Computed values

Formula, Space group, Theory, Cell volume per atom [Å³/atom], measured
rhombohedral SnGeIn₂S₅, R3m, optB88-vdW, 23.7, -
orthorhombic Ta₂CN, Cmc2₁, DFT (r2SCAN), 11.1, -
orthorhombic Ti₆Nb₃NiPd₂, Cmmm, r2SCAN+rVV10, 15.9, -
tetragonal HfPdIn₂, P4/mmm, DFT (r2SCAN), 19.4, -
hexagonal Ti₂NbGe₃, P6̄m2, DFT (r2SCAN), 16.4, -
orthorhombic Ge₂MgSe₂Te, Immm, DFT (LDA), 22.4, -
hexagonal LuCo₃B₂, P6/mmm, DFT (r2SCAN), 10.4, volume = 10.77 Å³/atom (diffraction)
cubic YPd₂Ga, Fm3̄m, DFT (LDA), 16.9, -